DFT results

[HSE06] MgCd4Hg3S8 (P3m1), Zn substituting for Hg (site 3 of 3), 1 in 9: theoretical widest gap near the Fermi level = 1.456 eV, theoretical gap between filled and empty levels = 1.456 eV
[LDA+SOC] monoclinic Fe₂Pd₈Pt (C2/m, no. 12): density of states within about 0.4 eV of the Fermi level = 1.073 states/eV per atom, largest spin moment on one atom = 3.138 μB, largest orbital moment on one atom, in size = 0.089 μB
[r2SCAN+D3(BJ)-ATM] tetragonal Zr₃In (I4/mmm, no. 139), neutral V(Zr) (site 2 of 2), 36-atom simulation cell, Zr-rich chemical potentials (remark: doubtful: it includes the strain energy of another functional's geometry): formation energy = 2.30 eV
[PET-MAD-S 1.6 (machine-learned potential)] trigonal ordered HgS₀.₂₅Se₀.₇₅ (P3m1, no. 156), Sb(S), substituted fraction x = 1/4: substitution energy = 1.10 eV
[PBEsol] Tl2SeBr6 (I4/m), (101) surface, 17.7 Å film: surface energy = 0.06 J/m²
[HSE06] La3RhPt2Sn3 (P31m): density of states within about 0.4 eV of the Fermi level = 0.302 states/eV per atom
[LDA] 1T-titanium ditelluride (P3̄m1, no. 164), Bi(Ti), substituted fraction x = 1/9 (remark: doubtful: it includes the strain energy of another functional's geometry): substitution energy = 2.87 eV
[HSE06] (101̄0) trigonal Cs₂LaAgI₆ surface (P3̄m1, no. 164), film thickness 14.5 Å: theoretical band gap = 3.53 eV
[HSE06] trigonal RuCo₃ (P3̄m1, no. 164): net magnetic moment = 1.51 μB per atom
[r2SCAN+rVV10] orthorhombic PbSnTe₂ (Amm2, no. 38), Sb(Sn), substituted fraction x = 1/6: lattice constant a = 4.598 Å, lattice constant b = 4.495 Å, lattice constant c = 12.54 Å, mean distance from the doped site to its 5 nearest neighbours = 3.087 Å, change in volume per atom = -1.204 %
[LDA] AsS₂, neutral V(S) (next to 2 As) in a sheet, 30-atom simulation cell, S-rich chemical potentials (remark: doubtful: it includes the strain energy of another functional's geometry): formation energy = 1.18 eV
[HSE06] Hf₂O, (001) thin film, about 8 Å thick, with titanium in place of the outermost hafnium: density of states within about 0.2 eV of the Fermi level = 0.623 states/eV per atom
[vdW-DF2] BaVSnF6 (P1), neutral F vacancy (site 5 of 6), 27-atom cell: net spin moment of the cell = 8 μB, largest spin moment on one atom = 2.333 μB
[LDA] (112̄0) trigonal nickel monoaluminide surface (P3m1, no. 156), film thickness 5.4 Å: work function = 4.41 eV [expt.: NiAl (Pm-3m): work function = 4.8 eV (single crystal, (110) face)]
[HSE06+D3] monoclinic ordered PtSe₁.₅S₀.₅ (P2/m, no. 10): theoretical band gap = 0.67 eV
[LDA] (100) monoclinic IrRh₂Co₄ surface (C2/m, no. 12), film thickness 12.7 Å: work function = 4.78 eV
[r²SCAN] (112̄0) rhombohedral HgInPSe surface (R3m, no. 160), film thickness 8.4 Å: surface energy = 0.41 J/m²
[OFR2] monoclinic NbTi₃O₈ (Cm, no. 8), P(O) (site 3 of 8), substituted fraction x = 1/24 (remark: doubtful: it includes the strain energy of another functional's geometry): substitution energy = 6.14 eV
[HSE06] monoclinic Al₅NAs₄ (Cm, no. 8): theoretical band gap = 1.29 eV
[LDA] rhombohedral HfTeHI (R3m, no. 160), 2D sheet, 2 monolayers (remark: doubtful): ionization potential = 3.13 eV
[r2SCAN+SOC] monoclinic Sr₂AuCu (P2₁/m, no. 11), La(Sr) (next to 3 Au and 4 Cu), substituted fraction x = 1/16 (remark: doubtful: it includes the strain energy of another functional's geometry): substitution energy = -0.02 eV
[r²SCAN] W2Mo3S2Se8, sheet: lattice constant a = 3.289 Å, lattice constant b = 28.46 Å, height between the outermost atoms = 3.524 Å
[HSE06] IrCoNi2Al4 (I4mm), (100) surface, 10.0 Å film (remark: doubtful: it includes the strain energy of another functional's geometry): surface energy = 1.96 J/m²
[PBEsol] (112̄0) trigonal ordered Hf₀.₇₅Ti₀.₂₅P surface (P3m1, no. 156), film thickness 9.0 Å: density of states within about 0.2 eV of the Fermi level = 0.536 states/eV per atom